| compound | space group | case | functional | remark | result | lab value |
|---|---|---|---|---|---|---|
| (11-20) trigonal Ba2SnTe3 surface | P-3m1, trigonal | slab thickness = 4.8 Å | HSE06 | - | calculated smallest direct gap 2.322 eV | - |
| tetragonal strontium lanthanum gallate (SrLaGaO4) | I4mm, tetragonal | (100) face, slab thickness = 5.8 Å | HSE06 | - | calculated smallest direct gap 3.594 eV | - |
| lithium chloride (LiCl) | - | slab cut parallel to the (110) plane, thickness ~12 Å, Ag replacing the outermost Li atoms | N12-SX | - | calculated smallest direct gap 3.407 eV | - |
| (11-20) trigonal ordered Cs0.5K0.5CdSb surface | P-3m1, trigonal | slab thickness = 4.8 Å | HISS | - | calculated smallest direct gap 1.373 eV | - |
| monoclinic ordered In0.625Ga0.375Te0.25Se0.75 | Cm, monoclinic | - | HSE06+D3 | - | calculated smallest direct gap 1.313 eV | - |
| hexagonal zirconium(IV) selenide (ZrSe2) | P63mc, hexagonal | free-standing 2D crystal, 4-layer | HSE12 | - | calculated smallest direct gap 2.068 eV; hole mass (harmonic mean over directions) 0.201 m_e | bulk ZrSe2 (P-3m1): smallest direct gap 1.61 eV |
| (010) orthorhombic Al5NP3As surface | Imm2, orthorhombic | slab thickness = 3.8 Å | HSE06 | - | calculated smallest direct gap 2.233 eV | - |
| (100) tetragonal ordered Ga0.2Al0.8As0.8Sb0.2 surface | I-4m2, tetragonal | slab thickness = 6.1 Å | r2SCAN | - | calculated smallest direct gap 0.653 eV | - |
| tetragonal ScCuOS | P4/nmm, tetragonal | - | sX-LDA | - | calculated smallest direct gap 2.864 eV | - |
| (110) tetragonal B4CO4 surface | I-4, tetragonal | slab thickness = 16.1 Å | HSE06 | - | calculated smallest direct gap 6.370 eV | - |
| (111) cubic Mg2RuH6 surface | Fm-3m, cubic | slab thickness = 11.4 Å | HSE12 | - | calculated smallest direct gap 4.978 eV | - |
| θ-Al2O3 | C2/m | (001) surface, 10.9 Å film | revTPSS | - | calculated smallest direct gap 3.020 eV | bulk Al2O3 (α (corundum), R-3c): band gap 9.0 eV (approximate value) |
| monoclinic Hf2ZrSn2S10 | Cm, monoclinic | free-standing 2D crystal, layer number N = 1 | GAM | - | calculated smallest direct gap 1.550 eV | - |
| triclinic AsNbO4 | P-1, triclinic | free-standing 2D crystal, layer number N = 1 | r2SCAN+D3(BJ)-ATM | - | calculated smallest direct gap 3.563 eV | - |
| (010) monoclinic Si2GeN4 surface | P21/m, monoclinic | slab thickness = 7.4 Å | HSE06 | - | calculated smallest direct gap 2.267 eV | - |
| (001) alpha-digallium tetrabromide surface | Pnna, orthorhombic | slab thickness = 15.0 Å | WC | - | calculated smallest direct gap 3.158 eV | - |
| Al2BAs3 | - | slab cut parallel to the (010) plane, approximately 11 Å thick, indexed in the ordered unit cell, with P on the outermost As sites | HSE06 | - | calculated smallest direct gap 1.508 eV | - |
| (11-20) rhombohedral ZnAlPS surface | R3m, rhombohedral | slab thickness = 17.2 Å | HSE06 | - | calculated smallest direct gap 2.963 eV | - |
| (110) cubic KNa2P surface | Fm-3m, cubic | slab thickness = 7.6 Å | LDA | doubtful: the gap is so narrow that the bands may be crossed or inverted | calculated smallest direct gap 0.089 eV | - |
| monoclinic ordered MoS0.5SeTe0.5 | C2/m, monoclinic | free-standing 2D crystal, layer number N = 1 | HSE06+D3 | - | calculated smallest direct gap 2.017 eV | - |
| (110) orthorhombic Ga3PAs2 surface | C2221, orthorhombic | slab thickness = 15.9 Å | HSE06 | - | calculated smallest direct gap 1.711 eV | - |
| cubic platinum disulphide (PtS2) | Fd-3m, cubic | (001) face, slab thickness = 12.5 Å | HISS+SOC | - | calculated smallest direct gap 1.354 eV | - |
| NiAs-type magnesium selenide | - | - | HSE06 | - | calculated smallest direct gap 3.401 eV | MgSe (zincblende, F-43m): band gap 4.0 eV |
| KSbF6 | Fm-3m | - | LDA | - | calculated smallest direct gap 5.282 eV | - |